Simulation summary

compound; space group; method; volume per atom [Å³ per atom]; expt.
Mn₃Se₂S; Pmmn, orthorhombic; r2SCAN+rVV10; 18.5; -
Zn₄HgSe₅; P2₁, monoclinic; r2SCAN+rVV10; 23.6; -
CuRuO5; I4/mmm; r2SCAN+rVV10; 14.1; -
AcNiO3; Pm-3m; r²SCAN; 11.8; -
ZnSr₂GeS₅; Pbca, orthorhombic; r2SCAN+rVV10; 23.2; -
TcTi₂O₆; Pnnm, orthorhombic; HSE; 10.5; -
TiTaO4; P21/c; r2SCAN+U; 12.7; -
HfO2; Pbcn; r²SCAN; 12.3; HfO2 (P21/c): volume = 11.53 Å³/atom (diffraction)